Calculated properties

La2Y3LuO9 (space group Cm) ((100) plane strained biaxially by -1%) was studied in SevenNet-0 (machine-learned potential), where its volume equals 14.7 Å³ per atom. SnCO4 (space group P4/nbm) was studied in MACE-MPA-0 (machine-learned potential), where its volume equals 9.3 Å³ per atom. In the lab, ZrO2 (P21/c) at ambient pressure shows a volume of 11.72 Å³/atom (diffraction). Within PET-MAD-S 1.6+D3(BJ) (machine-learned potential), baddeleyite (zirconium oxide) (at a pressure of 8 GPa) is found to have a volume of 11.0 Å³ per atom. Within SevenNet-l3i5 (machine-learned potential), Ta4Nb2C3N3 (space group P-62m) is found to have a volume of 11.3 Å³ per atom. HfTaGe2 (space group P4/mmm) was studied in MACE-MPA-0 (machine-learned potential), where its volume equals 18.7 Å³ per atom. SrMn2As2 (space group P-3m1) was studied in SevenNet-l3i5 (machine-learned potential), where its volume equals 21.2 Å³ per atom. ZrTiSi4 (space group Pmmn) ((010) plane strained biaxially by +1%) was studied in DFT (PBE), where its volume equals 15.9 Å³ per atom. GaAl2As2P (space group Cm) (+1.2% uniaxial strain along [100]) was studied in PET-OMAD-S (machine-learned potential), where its volume equals 22.1 Å³ per atom. Within SevenNet-0 (machine-learned potential), GaAl2N3 (space group P3m1) is found to have a volume of 11.0 Å³ per atom. Within DFT (PBEsol), ZrNbN2 (space group R-3m) is found to have a volume of 11.1 Å³ per atom. Within MACE-MPA-0 (machine-learned potential), TlInSb2 (space group P4/mmm) is found to have a volume of 30.2 Å³ per atom. Fe3Pt2Ni5 (space group C2/m) was studied in EAM (force field), where its volume equals 11.5 Å³ per atom. Sc2PbSi (space group Pmn2_1) was studied in PET-OMat-S (machine-learned potential), where its volume equals 22.1 Å³ per atom. Within DFT (PBEsol), Si5Ge3 (space group P-43m) (at 1 GPa) is found to have a volume of 20.7 Å³ per atom. Within DFT (PBEsol), Ge2CO6 (space group C2) ((001) plane strained biaxially by +0.8%) is found to have a volume of 11.2 Å³ per atom. Within r2SCAN meta-GGA, Ge3SSe2 (space group Immm) is found to have a volume of 21.3 Å³ per atom. In2PSb (space group C222) was studied in PET-OMat-S (machine-learned potential), where its volume equals 24.7 Å³ per atom. Experiment gives GeS (Pnma) a volume of 20.48 Å³/atom (diffraction). Within DFT (PBE), rock-salt GeS (space group Fm-3m) is found to have a volume of 19.9 Å³ per atom. MgZn4O5 (space group Imm2) was studied in r2SCAN meta-GGA, where its volume equals 11.9 Å³ per atom. BaPbZr2O6 (space group P4mm) was studied in r2SCAN meta-GGA, where its volume equals 14.7 Å³ per atom. Within DFT (PBEsol), Pt3PdGeSi3 (space group Pm) ((100) plane strained biaxially by +4.5%) is found to have a volume of 15.9 Å³ per atom. In experiments on SiC (R3m), the volume is 10.33 Å³/atom (diffraction). Within GFN1-xTB (tight binding), carborundum (SiC) (space group Pmm2) is found to have a volume of 11.4 Å³ per atom. Within DFT (PBEsol), FeB-type TiSi (space group Pnma) (+1.6% biaxial strain in the (010) plane) is found to have a volume of 14.8 Å³ per atom. Within DFT-LDA, Ga4S3Te3 (space group Immm) is found to have a volume of 21.0 Å³ per atom. Sr2RuSnO6 (space group P4/mmm) (at 5 GPa) was studied in PET-OMat-S (machine-learned potential), where its volume equals 12.8 Å³ per atom. Within r2SCAN meta-GGA, In3Te4 (space group Fd-3m) is found to have a volume of 34.5 Å³ per atom. Within DFT (PBEsol), Ni2GeSi (space group P2_1) ((001) plane strained biaxially by -2.4%) is found to have a volume of 11.8 Å³ per atom. CsTlAs2F12 (space group P-1) ((001) plane strained biaxially by -3.6%) was studied in DFT (PBEsol), where its volume equals 15.6 Å³ per atom. Within revPBE+D3(BJ), InAlPSb (space group R3m) is found to have a volume of 21.1 Å³ per atom. AgCuCl2 (space group P3m1) ((0001) plane strained biaxially by +1.2%) was studied in PET-OMat-S (machine-learned potential), where its volume equals 23.2 Å³ per atom. In the lab, unstrained MgCr2O4 (Fd-3m) shows a volume of 10.33 Å³/atom (diffraction). magnesium chromite (MgCr2O4) (space group Cmc2_1) (-1% strain applied along the [001] axis) was studied in rigid-ion Morse (force field), where its volume equals 9.5 Å³ per atom. BiAlO3 (space group R3m) (+1.5% biaxial strain in the (0001) plane) was studied in DFT (PBEsol), where its volume equals 11.5 Å³ per atom.